Calculated properties

CrSi2-type TaGe2; r²SCAN; volume 16 Å³ per atom [measured: volume 15.79 Å³/atom (diffraction)]
Ti4Ir2O (space group Fd-3m), (1 1 0) facet, top layer Ti2Ir, then TiO; r²SCAN; workfunction 3.8 eV